DFT results

TM predicts that Ti$_2$GeSi$_2$ (space group #71) (same cell size and shape as Ti$_2$PtSi$_2$) has a density of states within about 0.2 eV of the Fermi energy of 0.674 states/eV per atom.
DFT-PBEsol gives LaGaOTe$_2$ (space group #29) a CBM effective mass of 0.42 m0.
SOGGA predicts that Ta$_3$Mo$_3$Al$_2$C$_4$ (space group #164) has an enthalpy of formation of -0.36 eV per atom.
HISS gives dreyerite (BiVO$_4$) ((001)-plane biaxial strain: +1.5%) (remark: without LO-TO splitting) a highest Γ-point phonon frequency of 925 cm^-1. In the lab, unstrained BiVO4 (I41/amd) shows a highest zone-centre phonon of 858 cm⁻¹ (Raman).
DFT-PBEsol predicts that ScAgSeTe (space group R-3m) (at 0.5 GPa) (remark: without LO-TO splitting) has a highest Γ-point phonon frequency of 225 cm^-1.
EAM (force field) gives CuPdAg$_4$ (space group #47) a Hill shear modulus of 36.68 GPa, an isotropic Young's modulus in the Voigt–Reuss–Hill (VRH) scheme of 99.77 GPa, a Poisson's ratio ν$_H$ in the Hill approximation of 0.360, an isotropic aggregate V$_P$ of 4.000 km s⁻¹, a polycrystalline transverse sound velocity of 1.871 km s⁻¹ and a Debye temperature (elastic) of 249.5 K.
rVV10 gives Ga$_2$Al$_3$Se$_8$ (space group #12) a density of states within about 0.4 eV of the Fermi energy of 0.282 states/eV per atom.
revTPSS predicts that W3Ta (space group R-3m) has a density of states within about 0.4 eV of the Fermi energy of 0.400 states/eV per atom.
DFT-PBEsol gives CaAg$_4$Au (space group #160) a bulk modulus B$_0$ of 93 GPa.
DFT-r2SCAN predicts that Ni$_4$N (space group #221) ((001)-plane biaxial strain: +1.2%) has a lowest optical-branch frequency at the BZ center (negative for an imaginary mode) of 142.5 cm^-1.
DFT (LDA) predicts that Al4PAs2Sb (space group P-42m) has a bulk modulus B$_0$ of 73 GPa.
r²SCAN+rVV10 gives BaMgPtO$_3$ (space group #12) (remark: doubtful) a hole effective mass (harmonic mean over directions) of 3.099 m0.